sodium manganese fluoride (Na2MnF6) (No. 162), spins alternating (11-20) planes
functional: r²SCANh
calculated VBM–CBM gap: 4.82 eV

Y4SeO2 (No. 166)
functional: MACE-MPA-0 (machine-learned potential)
elastic stiffness coefficient c44: 49.61 GPa
Hill-averaged Poisson ratio: 0.258
longitudinal wave velocity of the polycrystalline aggregate: 5.262 km s⁻¹
shear sound speed (polycrystalline): 3.006 km s⁻¹
Debye temperature derived from elastic moduli: 367.7 K

intermetallic Ni2InSn3 (No. 115)
functional: PBEsol+DMFT
calculated VBM–CBM gap: 0.00 eV

lithium cadmium lead oxide (Li2CdPbO4) (No. 10)
functional: DFT (PBEsol)
remark: doubtful: it relaxed to a cell whose proportions differ from the given one's by over 8%
polycrystalline shear modulus in the Voigt-Reuss-Hill approximation: 34.15 GPa
VRH Young's modulus: 90.60 GPa
Hill-averaged Poisson ratio: 0.326
longitudinal wave velocity of the polycrystalline aggregate: 4.312 km s⁻¹
shear sound speed (polycrystalline): 2.189 km s⁻¹

ordered Ga0.625Al0.375P (No. 38), -3% uniaxial strain along [001]
functional: hybrid DFT (HSE06)
calculated E_g^dir: 1.983 eV
strain energy per atom: 5.698 meV atom⁻¹
σ (uniaxial, tension positive): -2.877 GPa

potassium tantalate (No. 221)
functional: LMBJ
average electron effective mass: 0.54 mₑ
experiment: electron mass = 0.8 m_e (perovskite, density-of-states, Seebeck coefficient)

monoclinic AlNbO4 (C2/m), +1.5% shear strain between [100] and [010]
functional: DFT (PBEsol)
strain energy per atom: 0.493 meV atom⁻¹
shear stress: 0.895 GPa

intermetallic Ba5SrLa2In8 (No. 139)
functional: DFT (PBEsol)
volume: 34.1 A^3/atom

InBiSb2S3Te3 (No. 8), Cm order with 67% unlike pairs
functional: PBE0
median energy of optical excitations: 3.279 eV

Cd2Zn4S3Se3 (No. 156)
functional: PET-MAD-S 1.6+D3(BJ) (machine-learned potential)
frequency of the lowest Γ-point optical mode (negative values denote imaginary frequencies): 25.03 cm^-1

lithium lanthanum ruthenium oxide (LiLa2RuO6) (No. 12), -3.6% biaxial strain in the (001) plane
functional: HLE16
total magnetic moment per atom: 0.30 μB per atom

CrGaBr2F (No. 123), no spin
functional: TASK
near-Fermi-level density of states (DOS, window half-width ≈ 0.4 eV): 0.951 states/eV per atom

SbAs3Te6 (No. 11)
functional: DFT (PBEsol)
remark: doubtful: it relaxed to a cell whose proportions differ from the given one's by over 8%
hole eff. mass (directional harmonic avg.): 0.304 mₑ

C6H8N2O2 (No. 14), -1.2% biaxial strain in the (001) plane
functional: rVV10
remark: doubtful
hole eff. mass (directional harmonic avg.): 2.816 mₑ

copper chromium telluride (CuCrTe2) (No. 166), at 2 GPa
functional: TM
total magnetic moment per atom: 0.75 μB per atom

BiOF (R-3m), at 3 GPa
functional: mTASK
calculated VBM–CBM gap: 4.72 eV
experiment: BiOF (P4/nmm) at ambient pressure: band gap = 3.93 eV (powder, diffuse reflectance)

SrCaB4C4 (No. 125)
functional: PET-OMAD-S (machine-learned potential)
polycrystalline shear modulus in the Voigt-Reuss-Hill approximation: 94.53 GPa
VRH Young's modulus: 230.0 GPa
largest normal-mode wavenumber at the simulation cell's Brillouin-zone center: 1289 cm^-1
E − E(I422 ordering): -11.18 meV atom⁻¹
Hill-averaged Poisson ratio: 0.216
longitudinal wave velocity of the polycrystalline aggregate: 8.871 km s⁻¹

AgZnTe2 (I-42d)
functional: PET-OMat-S (machine-learned potential)
volume: 30.6 A^3/atom

Hf3Nb2C3N2 (I4/mmm)
functional: DFT (r2SCAN)
remark: without LO-TO splitting
highest Γ-point phonon frequency: 640 cm^-1

intermetallic Np2Pt2Tl (No. 127)
functional: MACE-MPA-0 (machine-learned potential)
remark: not the ground state
compression modulus: 104 GPa

Al5GaN5As (No. 1), -1.2% biaxial strain in the (001) plane
functional: DD-PBE0
calculated E_g^dir: 2.337 eV

Hf2GaN (R-3m)
functional: MACE-MPA-0 (machine-learned potential)
frequency of the lowest Γ-point optical mode (negative values denote imaginary frequencies): 76.08 cm^-1

intermetallic Ni3Ga (No. 139)
functional: SOGGA11
calculated VBM–CBM gap: 0.00 eV
experiment: Ni3Ga (Cu3Au type, Pm-3m): band gap = 0 eV (a metal, no gap)

PbSbNO2 (No. 123)
functional: DFT (r2SCAN)
near-Fermi-level density of states (DOS, window half-width ≈ 0.2 eV): 0.092 states/eV per atom

beta-zirconium (No. 229)
functional: DFT (PBEsol)
volume: 21.8 A^3/atom
experiment: volume = 23.72 Å³/atom (diffraction)

intermetallic TaCoCu2 (No. 59)
functional: SevenNet-l3i5 (machine-learned potential)
heat of formation: -0.08 eV per atom

BaSr5O6 (C2/m)
functional: HSE06+BSE
refractive index at λ = 589 nm from the Bethe–Salpeter equation: 2.027

theta-tantalum nitride (No. 187), -1.2% biaxial strain in the (10-10) plane
functional: vdW-DF3-opt2
near-Fermi-level density of states (DOS, window half-width ≈ 0.2 eV): 0.030 states/eV per atom
strain energy per atom: 7.939 meV atom⁻¹
average in-plane stress (tensile positive): -10.00 GPa

zinc silver manganese oxide (ZnAg2Mn2O6) (No. 148)
functional: rSCAN
total magnetic moment per atom: 0.55 μB per atom

potassium peroxide (No. 64), -0.75% uniaxial strain along [100]
functional: DFT (PBEsol)
calculated E_g^dir: 2.564 eV

Fe2TlS2 (I4/mmm)
functional: hybrid DFT (HSE06)
near-Fermi-level density of states (DOS, window half-width ≈ 0.2 eV): 0.192 states/eV per atom

intermetallic Mg3Y4Fe2 (No. 10)
functional: MACE-MPA-0 (machine-learned potential)
heat of formation: -0.04 eV per atom